DFT results

A thin (001)-oriented layer of SiO2 (~9 Å thick) was studied in PBE+D3, where its ionization energy equals 8.11 eV.

Within LDA, a two-dimensional structure of GeSb2S4 (remark: doubtful) is found to have an ionization energy of 6.14 eV.

The (110) surface of HfSnS4 in Imma (5.1 Å film) was studied in PBE, where its ionization energy equals 5.96 eV.

Within r²SCAN+D3(BJ), a two-dimensional structure of β-GaSe (1-layer) is found to have an ionization energy of 6.15 eV. In experiments on GaSe (P-6m2), the ionisation energy is 5.4 eV (ultraviolet photoemission in ultrahigh vacuum).

A two-dimensional structure of Ga2TeSe in P6_3mc (number of layers: 2) was studied in LDA (remark: doubtful), where its ionization energy equals 4.96 eV.

A (001) slab of clausthalite (PbSe) (12.2 Å thin film) was studied in PBEsol, where its ionization energy equals 4.45 eV.

A two-dimensional structure of W2MoS3Se3 was studied in HSE06@PBE (remark: doubtful), where its ionization energy equals 5.44 eV.

Within HSE06, a two-dimensional structure of ScAgP2S6 in P-31c (1-layer) is found to have an ionization energy of 6.79 eV.

The (11-20) surface of GaAl4As3Sb2 in R3m (8.3 Å film) was studied in HSE06, where its ionization energy equals 5.46 eV.

Within HSE06@PBE, the (100) surface of K5Cl3Br2 in C2/m (13.3 Å film) is found to have an ionization energy of 7.32 eV.

HgZnSeTe(11-20) in P3m1 (6.4 Å thin film) was studied in r²SCAN+D4, where its ionization energy equals 5.62 eV.

A two-dimensional structure of tetradymite-type Sb2SeTe2 (1-layer) was studied in PBE+D3(BJ), where its ionization energy equals 4.86 eV.

A sheet of HfZrSn2N4Cl4 was studied in BLYP, where its ionization energy equals 7.03 eV.

Within HSE06, the (10-10) surface of wurtzite CdSe in P63mc (15.2 Å film) is found to have an ionization energy of 6.25 eV. As measured, CdSe (wurtzite, P63mc) has an ionisation energy of 6.62 eV (photothreshold).

A sheet of InGaS2 in P-3m1 (1 layer) was studied in PBE+D3(BJ) (remark: doubtful), where its ionization energy equals 6.55 eV.

Within r2SCAN, CsCdBr3(10-10) in P6_3/mmc (13.2 Å thin film) is found to have an ionization energy of 6.08 eV.

Within r2SCAN, CuPt-ordered In2AsSb(11-20) in R3m (6.7 Å thin film) is found to have an ionization energy of 4.96 eV.

Within PBEsol, the (100) surface of In2AlSb3 in I-4m2 (6.8 Å film) is found to have an ionization energy of 4.68 eV.

rock-salt LiCl(110) in Fm-3m (10.7 Å thin film) was studied in PBE+D3, where its ionization energy equals 6.82 eV.

TiWO5(100) in Pmn2_1 (3.8 Å thin film) was studied in PBE, where its ionization energy equals 6.95 eV.

A sheet of PtTeSe was studied in PBEsol (remark: doubtful), where its ionization energy equals 4.87 eV.

A (001) film of OsSe2 (about 9 Å thick, with Te for the outermost Se) was studied in HSE06, where its ionization energy equals 5.01 eV.

The (001) surface of CsBSe3 in P21/c (5.9 Å film) was studied in PBEsol, where its ionization energy equals 4.58 eV.

Within PBEsol, the (110) surface of Sc2GaAlN4 in P4/mmm (10.8 Å film) is found to have an ionization energy of 3.82 eV.

Within HSE06@PBE, GaNbO4(001) in C2/m (6.3 Å thin film) is found to have an ionization energy of 8.06 eV.

A sheet of BAs in P-6m2 (1 layer) was studied in HSE06@PBE, where its ionization energy equals 5.11 eV.

Within PBE, YNbO4(100) in P2_1 (15.6 Å thin film) is found to have an ionization energy of 6.78 eV.

HfO2(100) in P4_2/nmc (8.9 Å thin film) was studied in PBEsol, where its ionization energy equals 5.11 eV.

A two-dimensional structure of beta-MgCl2 (number of layers: 3) was studied in rev-vdW-DF2, where its ionization energy equals 8.22 eV.

CaH2(110) in Fm-3m (22.8 Å thin film) was studied in r2SCAN, where its ionization energy equals 2.85 eV.

Within HSE06, TaNbP2(010) in Pc (14.1 Å thin film) (remark: doubtful: the step to a band edge, which was taken from another method's bands, may not hold here) is found to have an ionization energy of 3.92 eV.

Within PBE+D3(BJ), rock-salt CaO(110) (6.8 Å thin film) is found to have an ionization energy of 3.70 eV.